Simulation summary

ordered Cs<sub>0.5</sub>Na<sub>0.5</sub>Au [P4/mmm], (110) slab, 8.3 Å film / DFT (PBEsol) / density of states within about 0.2 eV of the Fermi energy 0.109 states/eV per atom
InGaAsBi [R3m], point defect Pb<sub>In</sub>, 1 in 7 / r2SCAN meta-GGA / unit-cell edge length a 4.433 Å / cell length c 21.64 Å / average nearest-neighbor distance at the 4-coordinate dopant site 2.881 Å / volumetric strain based on volume per atom 1.698 %
CoMnB<sub>2</sub> [Pmc2<sub>1</sub>] / SevenNet-0 (machine-learned potential) / CoB–MnB mixing energy (Pnma endmembers as reference) 19.26 meV per atom
NaSbO3 [Fd-3m], neutral Sb interstitial, 40-atom cell, from the pure elements / PET-OMat-S (machine-learned potential) / formation energy 2.68 eV
SrBaH4 [P4/mmm], (101) surface, 3.5 Å film / DFT (PBEsol) / theoretical minimum direct band gap 2.574 eV
BiSb<sub>3</sub>Se<sub>3</sub>Te<sub>3</sub> [Cm], point defect S<sub>Te</sub> (site 3 of 3), 1 in 9 / PET-OMat-S (machine-learned potential) (remark: doubtful: it includes the strain energy of another functional's geometry) / substitution energy -0.02 eV
ordered Sb<sub>2</sub>Se<sub>2.5</sub>S<sub>0.5</sub>, nanosheet / DFT (PBEsol) / mean nearest-neighbour distance 2.602 Å / geometric thickness (center to center of the outermost atoms) 6.889 Å / unit-cell edge length a 3.907 Å / b-axis lattice constant 14.06 Å / average nearest-neighbor distance for sulfur atoms 2.487 Å / average nearest-neighbor distance for selenium atoms 2.637 Å
B1 AgCl, (001) slab, 16.3 Å film / PW91 / theoretical energy gap 1.21 eV [expt.: bulk AgCl (rock salt, Fm-3m): band gap = 3.25 eV (indirect)]
Ga5AlAs6 [P3m1], Pb substituting for Ga (site 5 of 5), 1 in 15 / r2SCAN+rVV10 (remark: doubtful: it includes the strain energy of another functional's geometry) / substitution energy 1.86 eV
RhCuAl2 [C2/m] / PET-MAD-S 1.6 (machine-learned potential) / G<sub>VRH</sub> 51.86 GPa / isotropic Young's modulus in the Voigt–Reuss–Hill (VRH) scheme 138.0 GPa / Hill-averaged Poisson ratio 0.330 / speed of sound (longitudinal, polycrystalline) 5.510 km s⁻¹ / polycrystalline transverse sound velocity 2.773 km s⁻¹ / Debye temperature from elastic constants 388.2 K
Mo<sub>2</sub>NbZr<sub>3</sub>N<sub>6</sub> [Cm] / MACE-MPA-0 (machine-learned potential) / average volume per atom 11.6 Å^3/atom
CoAuSb4 [P2/m], (110) surface, 9.5 Å film / DFT (PBE) (remark: doubtful: it includes the strain energy of another functional's geometry) / surface formation energy 0.61 J m-2
Ti4Si3Ge [Fmmm], neutral Ge-on-Ti antisite (site 2 of 2), 32-atom cell, from the pure elements / DFT-LDA (remark: doubtful: it includes the strain energy of another functional's geometry) / formation energy 1.34 eV
ScIn2Cu3O6 [C2/m], (010) surface, 9.8 Å film / PW91 / ionization potential 4.46 eV
ordered Hf<sub>0.5</sub>Zr<sub>0.5</sub>TiN [Cmmm] / PET-OMat-S (machine-learned potential) / G<sub>VRH</sub> 87.60 GPa / isotropic Young's modulus in the Voigt–Reuss–Hill (VRH) scheme 227.1 GPa / Hill-averaged Poisson ratio 0.296 / speed of sound (longitudinal, polycrystalline) 6.267 km s⁻¹ / polycrystalline transverse sound velocity 3.371 km s⁻¹ / Debye temperature from elastic constants 463.5 K
Janus SnSSe [P3m1], nanosheet, 1 layer / PBE+D3(BJ) / energy of cleavage 0.34 J m-2
Ge<sub>2</sub>TiSiN<sub>4</sub>O<sub>2</sub> [P1] / DFT (PBEsol) / G<sub>VRH</sub> 52.43 GPa / isotropic Young's modulus in the Voigt–Reuss–Hill (VRH) scheme 131.6 GPa / Hill-averaged Poisson ratio 0.255
RuTiO<sub>4</sub> [P-42<sub>1</sub>m], neutral point defect V<sub>Ru</sub>, 24-atom cell, from the pure elements / SevenNet-0 (machine-learned potential) / formation energy 3.51 eV
GaBNP [P3m1] / DFT (PBE) / unit-cell edge length a 3.209 Å / cell length c 5.394 Å / density ρ 4.333 g/cm3 / mean nearest-neighbour distance 1.786 Å / average nearest-neighbor distance around Ga (CN = 3) 1.984 Å
MoW<sub>2</sub>Si<sub>4</sub>Ge<sub>2</sub> [C2] / HSEsol / theoretical energy gap 0.30 eV
MnS [R-3m], neutral point defect N<sub>i</sub>, 28-atom cell / DFT (PBEsol) (remark: doubtful: the result may have an error that comes from the set-up or the analysis) / maximum atom-resolved spin moment 3.624 Bohr magnetons
HfO<sub>2</sub> [Pca2<sub>1</sub>] / r2SCAN meta-GGA / theoretical minimum direct band gap 5.179 eV [expt.: HfO2 (monoclinic, P21/c): smallest direct gap = 5.61 eV (powder, 300 K, diffuse reflectance)]
GaSe [P6<sub>3</sub>/mmc], (10-10) slab, 13.1 Å film / DFT (PBEsol) / WF 4.88 eV [expt.: GaSe (P-6m2): work function = 5.2 eV (ultraviolet photoemission in ultrahigh vacuum)]
orthorhombic MgSiN<sub>2</sub> [Pna2<sub>1</sub>] / PBE+D3 / formation energy -1.27 eV/atom